Calculated properties

We ran r2SCAN on InAl$_2$N$_3$ in P-3m1, trigonal (pressure: 1.5 GPa) (remark: without LO-TO splitting) and found that its highest optical phonon frequency at Γ is 734 cm⁻¹. When Ca$_{10}$CuAg in I4/mmm, tetragonal (-1.2% (110) biaxial strain) is calculated with HISS, the calculated electronic band gap is 0.0 eV. When ScAsO$_4$ in P2$_1$/c, monoclinic is calculated with PET-OMAD-S (machine-learned potential), the bulk modulus is 189 GPa. When MgCuGaSe$_3$ in Cm, monoclinic is calculated with HISS, the calculated E$_g$ (direct) is 1.790 eV. We ran PET-OMat-S+D3(BJ) (machine-learned potential) on POF in Pna2$_1$, orthorhombic and found that its cell volume per atom is 17 Å³ per atom. We ran r2SCAN on ordered Mg$_{0.375}$Hg$_{0.625}$S$_{0.625}$Te$_{0.375}$ in P3m1, trigonal and found that its cell volume per atom is 28 Å³ per atom. We ran PBEsol on Na$_2$LiInBr$_2$Cl$_4$ in P1, triclinic and found that its isotropic shear modulus μ (Hill approximation) is 7.56 GPa, its modulus of elasticity (Hill average) is 19.27 GPa, its maximum phonon frequency at Γ (simulation cell) is 273.0 cm⁻¹, its excess enthalpy over a mechanical mixture of R3 Na$_2$LiInBr$_6$ and R3 Na$_2$LiInCl$_6$ is 0.087 meV per atom, its isotropic Poisson ratio (VRH) is 0.275 and its v$_L$ (polycrystal) is 2.872 km/s. We ran PBEsol on ordered In$_{0.5}$Ga$_{0.5}$N in R3m, rhombohedral (pressure: 16 GPa) and found that its calculated E$_g$ (direct) is 0.489 eV. In experiments on In0.5Ga0.5N (alloy, wurtzite, P63mc), the band gap is 1.75 eV (film, 295 K, optical absorption). We ran PBEsol on Hg4SnGe3S4 in P3m1 (remark: without LO-TO splitting) and found that its highest optical phonon frequency at Γ is 232 cm⁻¹. We ran GLLB-SC on ordered Sn$_{0.25}$Ge$_{0.75}$Se$_{0.5}$S$_{0.25}$Te$_{0.25}$ in Pm, monoclinic and found that its directionally averaged hole effective mass (harmonic mean) is 0.745 mₑ. We ran PBEsol on CrAlCl$_6$ in R-3, rhombohedral and found that its lowest zone-center optical phonon frequency (negative if imaginary) is 114.3 cm⁻¹. When CsBiS$_2$ in R3m, rhombohedral is calculated with r2SCAN, the theoretical density is 5.474 g/cm3, the mean NN distance is 3.016 Å, the a-axis length is 4.174 Å, the unit-cell parameter c is 24.49 Å and the ⟨d⟩ from the Cs site to its 6 NNs is 3.494 Å. When Ti$_5$NbC$_3$N$_3$ in P3m1, trigonal is calculated with PET-MAD-S 1.6 (machine-learned potential), the lowest zone-center optical phonon frequency (negative if imaginary) is 106.4 cm⁻¹. When Pb$_2$Si in P3m1, trigonal is calculated with HSE06 (remark: doubtful: it includes the strain energy of another functional's geometry), the E$_f$ is 0.4 eV atom⁻¹. We ran PBEsol on NaLiTeO4 in I-4 (remark: doubtful) and found that its directionally averaged hole effective mass (harmonic mean) is 7.668 mₑ. We ran TM on ordered Zr$_{2.5}$Ti$_{0.5}$Sn in I4/mmm, tetragonal (sheared by +4.5% between the [001] and [110] axes) and found that its density of states within about 0.2 eV of the Fermi energy is 1.239 states/eV per atom, its E$_{strain}$ is 10.79 meV per atom and its shearing stress is 3.669 GPa.